Calculated properties

DFT-PBEsol gives a (010)-oriented surface of monoclinic Al2Ga2P2AsSb [Cm] (t_film = 4.0 Å) a mean nearest-neighbour distance of 2.353 Å, a geometric slab thickness excluding atomic radii of 3.117 Å and a shortest interatomic distance of 2.287 Å.
DFT-PBEsol predicts that a (001)-oriented surface of γ-lithium aluminium oxide (t_film = 6.3 Å) has a mean nearest-neighbour distance of 1.740 Å, a geometric slab thickness excluding atomic radii of 4.913 Å and a shortest interatomic distance of 1.672 Å.
DFT (r2SCAN) gives hcp Co [P63/mmc] a density of electronic states g(E) within roughly 0.4 eV on either side of the Fermi level of 0.798 states/eV per atom, a spin polarization around the Fermi energy of -70.39 % and a maximum local spin moment of 1.795 μB. Experiment gives it an ordered moment of 1.71 μB (powder, for Co).
DFT-PBEsol gives a neutral oxygen vacancy (V_O) (site 1 of 5) in monoclinic K2TaNbO6 [Pm] (cell size N_atoms = 30) a mean outward NN displacement Δr around the defect of 0.124 Å and a maximum host-atom displacement of 0.136 Å.